Calculated properties

Ag2InBiI6 (space group R3, #146), using the K2InBiI6 cell parameters; DFT (PBEsol); directional harmonic mean hole mass ⟨1/m_h*⟩⁻¹: 0.623 m0
Hf2InC MAX phase, uniaxial strain ∥ [1-100]: -3%; vdW-DF2; computed energy band gap: 0.00 eV [lab value: unstrained Hf2InC (211 MAX phase, P63/mmc): band gap 0 eV (a metal, no gap)]
SrCaPt6Al4 (space group P6/mmm); DFT (PBEsol); E_f: -1.02 eV atom⁻¹
GaAl4P4As (space group R3m, #160), +3.6% shear, axes [0001] and [11-20]; DFT (PBEsol); directional harmonic mean hole mass ⟨1/m_h*⟩⁻¹: 0.330 m0; median of the energy distribution of optical transitions: 4.487 eV; energy difference ΔE with respect to the unstrained lattice: 3.367 meV atom⁻¹; τ_shear: 1.437 GPa
MgAu4P2 (space group P4_2/mnm, #136); r2SCAN-L (remark: doubtful: it includes the strain energy of another functional's geometry); E_f: 0.03 eV atom⁻¹
Ir7Cd (space group Fm-3m), on the lattice of Ir7Ga; DFT (PBEsol); bulk elastic modulus: 391 GPa
C54H58Ge2 (space group P-1, #2); rVV10; mass density: 1.343 g/cm3; average nearest-neighbor distance ⟨d_NN⟩: 1.160 angstrom; a: 8.923 angstrom; cell parameter along the b axis: 9.649 angstrom; c lattice constant: 13.47 angstrom; average Ge-site bond length (4 nearest neighbors): 1.983 angstrom
VMn11B2C2 (space group Amm2); DFT (PBE); highest spin moment of any atom: 1.820 μB
TiMnFePt (space group F-43m); rVV10; magnetization M: 1.24 Bohr magnetons per atom
P (space group R-3m, #166), pressure: 4 GPa; r2SCAN+D3(BJ); average electron effective mass: 0.26 m0 [lab value: P (black phosphorus, Cmce) at ambient pressure: electron mass 0.38 m_e (single crystal, cyclotron mass, field perpendicular to ab plane, 10.4 meV, cyclotron resonance)]
Ti2I3Br3 (space group Amm2, #38); DFT (PBEsol); computed energy band gap: 0.00 eV
CuBSSe (space group Cc), +0.8% biaxial strain in the (100) plane; DFT (PBEsol); average electron effective mass: 0.43 m0
C18H10Cl2O2S2 (space group P-1, #2), pressure: 1 GPa; evGW0@PBEsol; computed minimum direct band gap: 2.927 eV [lab value: C18H10Cl2O2S2 (P-1) at ambient pressure: optical gap 2.08 eV (295 K, optical spectroscopy)]
AuNiF6 (space group P3, #143); HISS; density of states within about 0.4 eV of the Fermi energy: 0.131 states/eV per atom; spin polarisation near the Fermi level: 98.11 %; highest spin moment of any atom: 1.671 μB
B4P3As (space group I-42m), -1% uniaxial strain along [001]; DFT (PBEsol); average volume per atom: 12.0 Å³/atom
Ge2O3H2 (space group R-3, #148); TM; median of the energy distribution of optical transitions: 9.941 eV
AgGa2PSe2 (space group I-4m2); MS2 (remark: doubtful: it includes the strain energy of another functional's geometry); E_f: -0.38 eV atom⁻¹
AgCdGaTe2Se (space group Cc, #9), +3% (100) biaxial strain; PBEsol0; computed energy band gap: 1.42 eV
MnAlB (space group C2/m, #12); DFT (PBEsol); elastic-constant Debye temperature T_D: 784.8 K
LaYCu4Si4 (space group Cmmm, #65); HSE06 hybrid DFT; computed energy band gap: 0.00 eV
rutile VO2 (space group P42/mnm), -1.5% uniaxial strain along [110]; r2SCAN meta-GGA; computed energy band gap: 0.00 eV [lab value: unstrained VO2 (phase not stated): band gap 0.6 eV (approximate value)]
Pt3Pd4Ge4 (space group P3m1, #156); r2SCAN meta-GGA; density of states within about 0.4 eV of the Fermi energy: 0.283 states/eV per atom
Co2B (space group I4/mcm, #140), uniaxial strain ∥ [110]: -0.5%; SOGGA11; magnetization M: 0.66 Bohr magnetons per atom [lab value: unstrained Co2B (I4/mcm): saturation moment per atom 0.5222 μB (single crystal, easy-axis spontaneous magnetization from Arrott-Belov plots)]
Ru2RhNi2Al5 (space group R-3m, #166); r2SCAN-L; density of states within about 0.2 eV of the Fermi energy: 0.367 states/eV per atom